Computed values

Q: What does MACE-MPA-0 (machine-learned potential) give for hexagonal chromium titanium aluminum carbide (TiCr2AlC2) (P63/mmc, hexagonal)?
A: The elastic stiffness constant C44 is 145.6 GPa, the isotropic Poisson ratio (VRH) is 0.232, the speed of sound (longitudinal, polycrystalline) is 8.658 km/s, the v_t (polycrystal) is 5.117 km/s and the θ_D from elastic constants is 765.8 K.

Task: estimate the SCAN result for tetragonal PbGe7 (P-4m2, tetragonal).
Answer: mean atomic volume 24.7 A^3/atom

Task: estimate the r²SCAN result for TiRuPd2Si5 (P3m1).
Answer: formation energy from the elements -0.34 eV atom⁻¹

Task: estimate the HSE result for hexagonal Pt2GeSi2 (P63/mmc, hexagonal).
Answer: mean atomic volume 16.3 A^3/atom

Task: estimate the r2SCAN+D3(BJ) result for triclinic C4N5Se3 (P-1, triclinic) (P = 4.5 GPa).
Answer: mean atomic volume 12.5 A^3/atom

Q: What does PBEsol+DMFT give for orthorhombic AlCu2Co2Ir (Imm2, orthorhombic) (P = 3 GPa)?
A: The largest local d moment surviving at long times in the paramagnet is 0.880 μB, the max. instantaneous d moment is 1.585 μB and the QP mass enhancement is 2.370.

Task: estimate the BEEF-vdW result for rhombohedral CuPt3Si6 (R-3m, rhombohedral).
Answer: mean atomic volume 16.2 A^3/atom

Task: estimate the HSE result for tetragonal silver iron sulfide (AgFeS2) (I-4, tetragonal).
Answer: calculated band-gap energy 1.89 eV
Experiment gives AgFeS2 (I-42d) a band gap of 0.88 eV (nanostructure, optical measurements on nanowire ensembles).